Simulation summary

Within r2SCAN, PdGa2O3 (R3m) is found to have a density ρ of 6.76 g/cm3, a decomposition energy (negative if stable) of 331 meV per atom, a cohesive energy per atom of 4.46 eV/atom and a DOS at the Fermi level of 0.15 per eV per atom.
ScRuSn2 (I4/mmm) was studied in r2SCAN, where its density ρ equals 7.69 g/cm3, its decomposition energy (negative if stable) equals 64 meV per atom, its cohesive energy per atom equals 4.64 eV/atom and its DOS at the Fermi level equals 0.34 per eV per atom.
Within r2SCAN+rVV10, MgCoTe3 (Pmn21) is found to have an average volume per atom of 24.0 Å³/atom.
Within r2SCAN+U, Nb2VO5 (Pca21) is found to have an E_f of -2.73 eV/atom.
Within r2SCAN, Cs5KAsI3 (C2/m) is found to have a magnetic moment of 0.00 μ_B/atom.
Cd4AlPTe4 (P-421m) was studied in r2SCAN+rVV10, where its magnetic moment equals 0.00 μ_B/atom.
Within r2SCAN+U, rutile nickel(II) fluoride is found to have an average volume per atom of 11.1 Å³/atom. Measurements on it find a volume of 11.11 Å³/atom (diffraction).
Within r2SCAN+rVV10, BiInO2(10-11) surface (P63/mmc) is found to have a surface energy σ of 0.95 J/m^2.